trigonal Zr2Hf2CN3 (P3m1) (-1.5% biaxial strain in the (0001) plane) was studied in DFT (r2SCAN), where its lattice parameter along the a axis equals 3.135 Å, its cell parameter along the c axis equals 11.04 Å, its density equals 10.48 g/cc, its ⟨dNN⟩ equals 2.254 Å, its shortest bond length from Zr to its first coordination sphere equals 2.260 Å and its distance from Zr to its farthest first-shell neighbor equals 2.330 Å. Within hybrid DFT (HSE06), orthorhombic PtCa2O4 (Cmmm) (at 3 GPa) is found to have a me* of 1.06 m0. Fe7Pd2 (P-3m1) (on the lattice of Fe7Co2) was studied in DFT (r2SCAN), where its theoretical bandgap equals 0.00 eV. monoclinic FeTa4Hf (C2/m) was studied in r2SCAN+rVV10, where its net magnetic moment μ equals 0.07 μB per atom. Within DFT (r2SCAN), Ti4N3 (I4/mmm) (at 2.5 GPa) is found to have a density of states within about 0.2 eV of the Fermi energy of 0.524 states/eV per atom. orthorhombic Al2PtPdY4 (Pmm2) was studied in PET-OMat-S (machine-learned potential), where its cell volume per atom equals 23.7 Å^3/atom. triclinic C6H2B2Cl2Se4 (P-1) was studied in rev-vdW-DF2 (remark: doubtful), where its orientationally averaged effective hole mass (harmonic average) equals 2.621 m0. orthorhombic MnCr5 (Cmmm) was studied in MEAM (force field), where its lowest zone-center optical phonon frequency (negative if imaginary) equals 103.9 cm⁻¹. cubic GaAu2Mn (Fm-3m) (on the lattice of MnRh2Ga) was studied in LDA+SOC, where its net magnetic moment μ equals 0.86 μB per atom. hexagonal Co6NiGe (P-6m2) was studied in LDA (VWN), where its theoretical bandgap equals 0.00 eV. monoclinic WNbSe4 (Pm) was studied in GFN1-xTB (tight binding) (remark: without LO-TO splitting), where its highest Γ-point phonon frequency equals 292 cm⁻¹. When unstrained Na2H11PO8 (Pmn21) is measured, the volume is 9.72 Å³/atom (diffraction). orthorhombic Na2H11PO8 (Pmn21) (-1.5% uniaxial strain along [100]) was studied in r2SCAN+D3(BJ)-ATM, where its cell volume per atom equals 9.2 Å^3/atom. elpasolite ScNaCs2Cl6 (-2% biaxial strain in the (001) plane) was studied in hybrid DFT (HSE06) (remark: doubtful), where its orientationally averaged effective hole mass (harmonic average) equals 1.638 m0. UPd2Al3 (P6/mmm) was studied in DFT-PBEsol (remark: not the ground state), where its lowest zone-center optical phonon frequency (negative if imaginary) equals 94.54 cm⁻¹. rhombohedral Co3AlSc2 (R-3m) was studied in DFT-PBEsol, where its E_form equals -0.44 eV atom⁻¹. Al4P3Sb (P-4m2) (on the lattice of Al4As3Sb) was studied in DFT (LDA), where its theoretical lowest direct bandgap equals 0.890 eV.